With DFT (PBE), we obtain for Cs2Rb2Cl3Br [#99] ((100) biaxial strain, ε = +1.6%) a calculated electronic band gap of 4.5 eV.
With HSE06@PBE, we obtain for SnSiO4 [C2] (+1.2% biaxial strain in the (010) plane) a calculated electronic band gap of 4.1 eV.
Calculations on Li2TiMoO6 [R-3] with PBEsol0 yield a calculated electronic band gap of 3.7 eV.
Calculations on CaSc2Sn2 [#99] (under 8 GPa pressure) with MS2 yield a calculated electronic band gap of 0.0 eV.
With PBE0, we obtain for cuprite cuprous oxide ((111) biaxial strain, ε = +1%) a calculated electronic band gap of 2.7 eV. As measured, unstrained Cu2O (Pn-3m) has a band gap of 2.1 eV (direct).
With PBE+D3(BJ), we obtain for ordered GaSe0.5S0.5 [#160] a calculated electronic band gap of 1.0 eV.
With PBE0@PBE, we obtain for AlB5N6 [R32] (-1% biaxial strain in the (0001) plane) a calculated electronic band gap of 6.0 eV.
With DFT (PBEsol), we obtain for TaReS2Te2 [P-6m2] a calculated electronic band gap of 0.0 eV.
With DFT (PBE), we obtain for Ge5C7 [#156] ((0001) biaxial strain, ε = -3%) a calculated electronic band gap of 0.0 eV.
Calculations on ordered Hf0.5Ti0.5N [#12] ((100) biaxial strain, ε = +4.5%) with DFT (PBEsol) yield a calculated electronic band gap of 0.0 eV.
With GW (G₀W₀@PBE), we obtain for WZ aluminum arsenide (ε_biax = +3.6% in the (10-10) plane, all other strains zero) a calculated electronic band gap of 1.9 eV. Measurements on unstrained AlAs (phase not stated) find a band gap of 2.24 eV (4 K).
Calculations on AgLi3H8N4 [#82] (in the NaLi3H8N4 lattice) with HSE06@PBE yield a calculated electronic band gap of 3.1 eV.
Calculations on sulfur tetrafluoride [#19] with DFT-LDA yield a calculated electronic band gap of 4.5 eV.
Calculations on SnCO4 [#5] with HSE06@PBE yield a calculated electronic band gap of 4.0 eV.
With HSE06@PBE, we obtain for ordered Mg0.5Cd0.5Se [#31] a calculated electronic band gap of 2.3 eV.
Calculations on SnHfO4 [Cmmm] with DFT (PBEsol) yield a calculated electronic band gap of 2.3 eV.
With HSE06@PBE, we obtain for sodium bismuth sulfide [#166] a calculated electronic band gap of 2.1 eV. In the lab, NaBiS2 (alloy, Fm-3m) shows a band gap of 1.4 eV (nanostructure, optical absorption).
With r2SCAN meta-GGA, we obtain for Ag2CuSn [Pm] (-1.2% biaxial strain in the (001) plane) a calculated electronic band gap of 0.0 eV.
With HSE06@PBE, we obtain for CSi2O6 [#21] a calculated electronic band gap of 7.8 eV.
With DFT-LDA, we obtain for PtAu7 [#225] a calculated electronic band gap of 0.0 eV.
Calculations on ordered ZnSe0.75Te0.25 [#8] (+1% [010] uniaxial strain) with HSE06@PBE yield a calculated electronic band gap of 1.7 eV.
Calculations on PdNi3Si4 [#38] with DFT-LDA yield a calculated electronic band gap of 0.0 eV.
With DFT (PBE), we obtain for In4GaAlP6 [#6] (-3% [100] uniaxial strain) a calculated electronic band gap of 0.8 eV.
With vdW-DF-cx, we obtain for TiWO5 [#107] (under 3 GPa pressure) a calculated electronic band gap of 0.7 eV.